{"formula": "rhombohedral Hg₂AsF", "sg": "R3m", "case": "at 10 GPa", "xc": "DFT (r2SCAN)", "density of states within about 0.2 eV of the Fermi level [states/eV per atom]": 0.223, "mean Fermi velocity [10⁵ m/s]": 6.731}
{"formula": "8H-SiC", "sg": "P63mc", "case": "+0.75% uniaxial strain along [11-20]", "xc": "DFT (PBE)", "hole mass (harmonic mean over directions) [m_e]": 0.643, "energy relative to the unstrained cell [meV/atom]": 0.827, "uniaxial stress, positive in tension [GPa]": 3.352, "observed": "unstrained SiC (6H, P63mc): hole mass 1 m_e (single overall value)"}
{"formula": "MnZnSe2", "sg": "P3m1", "case": "-0.8% biaxial strain in the (11-20) plane", "xc": "AM05", "largest spin moment on one atom [μB]": 4.638, "energy relative to the unstrained cell [meV/atom]": 0.796, "mean in-plane stress, positive in tension [GPa]": -0.638}
{"formula": "tetragonal SnZnO₂", "sg": "P4mm", "xc": "DFT (LDA)", "remark": "doubtful: the cell is unstable against strain in DFT", "elastic constant C11 [GPa]": 104.0, "elastic constant C12 [GPa]": 95.23, "elastic constant C13 [GPa]": 9.27, "elastic constant C33 [GPa]": 20.37, "elastic constant C44 [GPa]": -7.71}
{"formula": "cubic Mn₄AlLiSe₈", "sg": "F4̄3m", "xc": "SevenNet-l3i5 (machine-learned potential)", "remark": "not the ground state; without LO-TO splitting", "highest zone-center phonon [cm-1]": 320}
{"formula": "orthorhombic TiFeNaO₄", "sg": "Pnma", "xc": "DFT (r2SCAN)", "largest spin moment on one atom [μB]": 4.100}
{"formula": "orthorhombic InSc₅Y₂N₈", "sg": "C222", "xc": "SCAN", "formation energy [eV/atom]": -1.83}
{"formula": "monoclinic GeSi₄", "sg": "Cm", "case": "+1% biaxial strain in the (100) plane", "xc": "GFN1-xTB (tight binding)", "volume [Å³/atom]": 22.7}
{"formula": "cubic KCsTe", "sg": "F4̄3m", "xc": "HSE06@PBE", "theoretical smallest direct gap [eV]": 3.020}
{"formula": "paraelectric NbLiO₃", "sg": "R3̄c", "case": "-0.5% biaxial strain in the (0001) plane", "xc": "DFT (PBE)", "theoretical band gap [eV]": 2.51, "observed": "unstrained NbLiO3 (ferroelectric, R3c): optical gap 3.78 eV (direct, optical absorption)"}
{"formula": "trigonal Zn₇CdS₆Te₂", "sg": "P3m1", "case": "+1.5% biaxial strain in the (11-20) plane", "xc": "DFT (PBEsol)", "lattice constant a [Å]": 3.986, "lattice constant c [Å]": 26.36, "density [g/cm³]": 4.724, "mean distance to the nearest neighbour [Å]": 2.381, "shortest distance from Zn to its first shell of neighbours [Å]": 2.318, "longest distance from Zn to its first shell of neighbours [Å]": 2.650}
{"formula": "rhombohedral ZnPbS₂", "sg": "R3̄m", "xc": "rev-vdW-DF2", "density [g/cm³]": 5.488, "mean distance to the nearest neighbour [Å]": 2.510, "lattice constant a [Å]": 3.929, "lattice constant c [Å]": 45.73, "mean distance from the S site to its first shell of neighbours [Å]": 2.962}
{"formula": "rhombohedral ZrHf₂CAs", "sg": "R3m", "xc": "TPSS", "density of states within about 0.2 eV of the Fermi level [states/eV per atom]": 0.534}
{"formula": "NiPd", "sg": "R-3m", "case": "at 3 GPa", "xc": "DFT (PBEsol)", "volume [Å³/atom]": 12.6}
{"formula": "Al2PSb", "sg": "R3m", "case": "-2% biaxial strain in the (0001) plane", "xc": "DFT (PBEsol)", "volume [Å³/atom]": 23.9}
{"formula": "orthorhombic NbScSi₂", "sg": "Amm2", "xc": "DFT (PBEsol)", "density [g/cm³]": 4.950, "mean distance to the nearest neighbour [Å]": 2.642, "lattice constant a [Å]": 7.696, "lattice constant b [Å]": 3.686, "lattice constant c [Å]": 4.589, "mean distance from the Si site to its 12 nearest neighbours [Å]": 2.869}
{"formula": "2H-WSe₂", "case": "+2% biaxial strain in the (0001) plane", "xc": "rev-vdW-DF2", "remark": "without LO-TO splitting", "highest zone-center phonon [cm-1]": 294, "observed": "unstrained WSe2 (P63/mmc): highest zone-centre phonon 310 cm⁻¹ (resonant Raman scattering)"}
{"formula": "cubic TiCaO₃", "sg": "Pm3̄m", "case": "on the lattice of CaSnO3", "xc": "GW (G₀W₀@LDA)", "theoretical smallest direct gap [eV]": 3.563, "observed": "unstrained TiCaO3 (orthorhombic perovskite, Pnma): smallest direct gap 3.5 eV (Gamma-Gamma, approximate)"}
{"formula": "hexagonal GaN", "sg": "P6̄m2", "xc": "AM05", "theoretical band gap [eV]": 0.00, "observed": "GaN (P63mc): band gap 3.4 eV (bulk)"}
{"formula": "trigonal V₂Sn₃S₂Se₈", "sg": "P3m1", "xc": "vdW-DF-cx", "theoretical band gap [eV]": 0.00}
{"formula": "monoclinic Pd₂RhIr", "sg": "C2/m", "xc": "DFT (PBEsol)", "lattice constant a [Å]": 8.983, "lattice constant b [Å]": 2.713, "lattice constant c [Å]": 4.699, "density [g/cm³]": 14.96, "mean distance to the nearest neighbour [Å]": 2.698, "β of the conventional cell [°]": 100.0}
{"formula": "2H-CuScO₂", "sg": "P6₃/mmc", "case": "+2.4% biaxial strain in the (10-10) plane", "xc": "DFT (r2SCAN)", "energy relative to the unstrained cell [meV/atom]": 14.94, "mean in-plane stress, positive in tension [GPa]": 7.589}
{"formula": "trigonal Sn₂S₃Se", "sg": "P3m1", "case": "+1.5% biaxial strain in the (0001) plane", "xc": "PBE+D3(BJ)", "strain normal to the (0001) plane [%]": -1.320}
{"formula": "tetragonal SnFeCu₂S₄", "sg": "I4̄2m", "case": "+1.5% uniaxial strain along [110]", "xc": "PET-OMat-S (machine-learned potential)", "volume [Å³/atom]": 20.1, "observed": "unstrained SnFeCu2S4 (I-42m): volume 19.91 Å³/atom (diffraction)"}
{"formula": "rhombohedral Ga₄NPAs₂", "sg": "R3m", "xc": "DFT (PBEsol)", "formation energy [eV/atom]": -0.18}
{"formula": "hexagonal WMg₂B₆", "sg": "P6/mmm", "case": "+2% biaxial strain in the (0001) plane", "xc": "DFT (r2SCAN)", "theoretical band gap [eV]": 0.00}
{"formula": "tetragonal Al₄ZnPt", "sg": "I422", "case": "+1.6% uniaxial strain along [001]", "xc": "DFT (LDA)", "density of states within about 0.2 eV of the Fermi level [states/eV per atom]": 0.355, "energy relative to the unstrained cell [meV/atom]": 1.905, "uniaxial stress, positive in tension [GPa]": 2.397}
{"formula": "tetragonal Co₂RhTa", "sg": "P4/mmm", "case": "+1.5% biaxial strain in the (100) plane, other dimensions held", "xc": "DFT (PBEsol)", "lowest optical phonon at the zone centre (negative if imaginary) [cm⁻¹]": 127.0}
{"formula": "SnTaSe₄", "case": "two-dimensional crystal", "xc": "DFT (PBEsol)", "density of states within about 0.2 eV of the Fermi level [states/eV per atom]": 0.269}
{"formula": "hexagonal CrWTe₄", "sg": "P6̄m2", "xc": "revPBE", "density of states within about 0.2 eV of the Fermi level [states/eV per atom]": 0.370, "spin polarisation near the Fermi level [%]": 81.96, "largest spin moment on one atom [μB]": 2.262}
{"formula": "orthorhombic GaInSTe", "sg": "Fmmm", "case": "at 3 GPa", "xc": "DFT (r2SCAN)", "remark": "doubtful: the k-mesh, or the interpolation on it, may be too coarse", "lattice constant a [Å]": 6.848, "lattice constant b [Å]": 10.57, "lattice constant c [Å]": 11.14, "density [g/cm³]": 5.666, "mean distance to the nearest neighbour [Å]": 2.749, "shortest distance from Ga to its first shell of neighbours [Å]": 3.219}
{"formula": "TiBr₂", "case": "two-dimensional crystal, +2.4% uniaxial strain along a shortest lattice vector, other dimensions held", "xc": "DFT (PBEsol)", "electron affinity [eV]": 4.10}